{"compound": "intermetallic Li3Ag3Sn2", "space_group": "R3m", "system": "-0.5% [1-100] uniaxial strain", "method": "rSCAN", "calculated band gap [eV]": 0.00}
{"compound": "barium titanium vanadium oxide Ba6TiV5O18", "space_group": "P1", "method": "r2SCAN", "calculated gap between filled and empty bands at the mesh's k-points, which can be wider than the band gap (0 if under 0.1 eV) [eV]": 0.00}
{"compound": "yttrium scandium gallium nitride YScGaN3", "space_group": "Imm2", "method": "SevenNet-l3i5 (machine-learned potential)", "formation energy [eV/atom]": -1.16}
{"compound": "4H-silicon carbide", "system": "+2.4% strain along the [1-100] axis, no transverse cell relaxation", "method": "GW (G0W0@PBE)", "calculated smallest direct gap [eV]": 4.189, "experiment": "unstrained SiC (cubic, F-43m): smallest direct gap = 6.0 eV (300 K)"}
{"compound": "barium strontium molybdenum oxide BaSrMo2O6", "space_group": "P4/mmm", "method": "PET-OMat-S (machine-learned potential)", "elastic constant C44 [GPa]": 61.07}
{"compound": "CdTiO3", "space_group": "R3c", "method": "SevenNet-l3i5 (machine-learned potential)", "energy relative to the Imma structure [meV/atom]": -10.85}
{"compound": "GeCrTe3", "system": "sheet", "method": "HSE06", "ionization energy [eV]": 5.33}
{"compound": "Pd2Ni2GeSi3", "space_group": "Pm", "method": "PBEsol", "formation energy [eV/atom]": -0.51}
{"compound": "ZnGeO3", "space_group": "C2/m", "method": "PBE", "shear modulus (Hill average) [GPa]": 51.09, "Young's modulus (Hill average) [GPa]": 136.7, "Poisson's ratio (Hill average)": 0.337, "longitudinal speed of sound in a polycrystal [km/s]": 6.076, "transverse speed of sound in a polycrystal [km/s]": 3.010}
{"compound": "Ni2OSBr2", "space_group": "Pmm2", "method": "optB88-vdW", "formation energy [eV/atom]": -0.73}
{"compound": "TaMo3S5Se3", "space_group": "P3m1", "system": "(0001) plane strained biaxially by +3%, remaining dimensions unchanged", "method": "r²SCAN+D3(BJ)", "remark": "doubtful", "largest spin moment on one atom [μB]": 0.461}
{"compound": "GeTaVS6", "system": "sheet", "method": "PBE", "electron affinity [eV]": 5.45}
{"compound": "Mn2HgCd", "space_group": "Fm-3m", "system": "-2.4% uniaxial strain along [111]", "method": "PBE", "net magnetic moment [μB/atom]": 0.00}
{"compound": "MoW3Te8", "space_group": "Imm2", "method": "rev-vdW-DF2", "remark": "doubtful", "mean electron effective mass [m_e]": 0.45}
{"compound": "marcasite-type ruthenium diphosphide", "system": "+2% [100] uniaxial strain", "method": "r2SCAN", "lattice constant a [Å]": 5.213, "lattice constant b [Å]": 5.876, "lattice constant c [Å]": 2.877, "density [g/cm³]": 6.144, "mean distance to the nearest neighbour [Å]": 2.288, "shortest distance from Ru to its first shell of neighbours [Å]": 2.360, "experiment": "RuP2 (Pnnm): a = 5.117, b = 5.891, c = 2.871 Å (diffraction, on the paper's own axes); unstrained RuP2 (loellingite, Pnnm): density = 6.26 g/cm³ (298 K)"}
{"compound": "rock-salt ScN", "space_group": "Fm-3m", "system": "+2% biaxial strain in the (001) plane, other dimensions held", "method": "PBEsol", "lowest optical phonon at the zone centre (negative if imaginary) [cm⁻¹]": 245.1}
{"compound": "intermetallic Fe2Pt3Pd3", "space_group": "P-4m2", "method": "PBE", "density [g/cm³]": 14.26, "mean distance to the nearest neighbour [Å]": 2.754, "lattice constant a [Å]": 3.897, "lattice constant c [Å]": 7.791, "mean distance from the Pd site to its 12 nearest neighbours [Å]": 2.755}
{"compound": "zinc-blende gallium(III) nitride", "method": "GW (G0W0@PBEsol)", "calculated smallest direct gap [eV]": 2.916, "experiment": "band gap = 3.27 eV (zinc-blende, approximate value)"}
{"compound": "alpha-quartz silicon dioxide", "space_group": "P3221", "system": "-1% isotropic strain within the (0001) plane", "method": "PBEsol", "energy relative to the unstrained cell [meV/atom]": 0.985, "mean in-plane stress, positive in tension [GPa]": -0.833}
{"compound": "β-silicon nitride", "space_group": "P63/m", "method": "HSE06", "calculated band gap [eV]": 5.78, "experiment": "Si3N4 (amorphous): band gap = 5.0 eV (298 K)"}
{"compound": "Ti5C2N3", "space_group": "R-3m", "system": "on the lattice of Zr5C2N3", "method": "r2SCAN", "mean distance to the nearest neighbour [Å]": 2.293, "mean distance from the Ti site to its 6 nearest neighbours [Å]": 2.321}
{"compound": "HfMoCSi", "space_group": "R3m", "system": "lattice parameters set to TiMoCSi values", "method": "PBEsol", "density of states within about 0.2 eV of the Fermi level [states/eV per atom]": 0.609, "mean Fermi velocity [10⁵ m/s]": 3.870}
{"compound": "ordered W0.8Mo0.2C", "space_group": "Cm", "system": "P = 10 GPa", "method": "PBEsol", "volume [Å³/atom]": 10.0}
{"compound": "lithium palladium chromium oxide Li2PdCrO4", "space_group": "C2/m", "method": "PBE+U", "lattice constant a [Å]": 10.77, "lattice constant b [Å]": 5.929, "lattice constant c [Å]": 5.855, "β of the conventional cell [°]": 122.8}